Simulation summary

compound  space group  lab value  method  volume [Å³ per atom]
Mg8V5O16  No. 1  -  DFT (r2SCAN)  10.1
zincospiroffite (Zn2Te3O8)  -  volume 14.82 Å³/atom (diffraction)  PBE0  15.1
Rh2Sn3  No. 194  -  DFT (r2SCAN)  20.5
NdZnIn  No. 194  -  DFT (r2SCAN)  24.5
α-KNO3  Pnma  volume 15.96 Å³/atom (298 K, diffraction)  hybrid DFT (HSE06)  16.5
Ba2RhAu  No. 194  -  r²SCAN+rVV10  37.8
Rb3O  No. 193  -  DFT (r2SCAN)  55.8
ZnAu2SnS4  No. 121  -  DFT (r2SCAN)  22.6
Ba3Sc2WO9  P-3m1  -  r²SCANh  13.9
Ti4TaC4  No. 12  -  DFT (r2SCAN)  11.5
Ga2GeTe  No. 122  -  r²SCAN+rVV10  26.1
NbFeSb  F-43m  -  r²SCAN+rVV10  17.2
Cd5SeS4  I-4  -  DFT (r2SCAN)  26.0
Sc3ZrN4  No. 65  -  DFT (r2SCAN)  11.5
MgZrN2  No. 141  -  hybrid DFT (HSE06)  11.3
TmCuIn2  No. 139  -  DFT (r2SCAN)  20.7